Task: estimate the PET-OMat-S (machine-learned potential) result for Li3AcSb2 [P-3m1].
Answer: formation energy -0.9 eV/atom

Task: estimate the HSE06 hybrid DFT result for FeIr2Rh [I-4m2] (remark: doubtful: it includes the strain energy of another functional's geometry).
Answer: formation energy -0.2 eV/atom

Task: estimate the SevenNet-0 (machine-learned potential) result for Ag7Cu [C2/m].
Answer: formation energy 0.0 eV/atom

Measurements on Zr2Al3 (orthorhombic Zr2Al3 type (oF40), Fdd2) find a formation enthalpy of -298 kJ/mol (298 K, solution calorimetry in liquid Al).
Q: What does r2SCAN meta-GGA give for Zr2Al3 [Cmcm]?
A: The formation energy is -0.5 eV/atom.

Task: estimate the DFT (PBEsol) result for V3MoC4 [I4/mmm].
Answer: formation energy -0.4 eV/atom

Task: estimate the DFT (PBEsol) result for MnRhGa [Pnma] (remark: not the ground state).
Answer: formation energy -0.4 eV/atom

Task: estimate the r2SCAN meta-GGA result for Ba2SrIn3Sn3H3 [R3].
Answer: formation energy -0.6 eV/atom

Q: What does HSE06 hybrid DFT give for In2AsAl2P5 [I-4m2] (remark: doubtful: it includes the strain energy of another functional's geometry)?
A: The formation energy is -0.3 eV/atom.

Q: What does DFT-LDA give for Rb2SrZn2S4 [C2/m]?
A: The formation energy is -1.4 eV/atom.

Task: estimate the MACE-MPA-0 (machine-learned potential) result for Fe5Pt2PdNi2 [P4/mmm].
Answer: formation energy -0.1 eV/atom

Task: estimate the DFT (PBEsol) result for Zr4FeN2 [Cmcm] (ferromagnetic).
Answer: formation energy -1.2 eV/atom

Q: What does OFR2 give for AlZr4In5 [P4/mmm] (remark: doubtful: it includes the strain energy of another functional's geometry)?
A: The formation energy is -0.3 eV/atom.

Task: estimate the DFT (PBEsol) result for Ti2Ag3 [Cmcm].
Answer: formation energy 0.0 eV/atom

Q: What does SOGGA give for HgIn4As4Te [R3m]?
A: The formation energy is -0.1 eV/atom.

Task: estimate the PET-MAD-S 1.6 (machine-learned potential) result for Hf3PbC2 [P63/mmc].
Answer: formation energy -0.9 eV/atom

Q: What does HSE06+D3(BJ) give for Ti4S2Se5Te [P3m1] (remark: doubtful: it includes the strain energy of another functional's geometry)?
A: The formation energy is -1.3 eV/atom.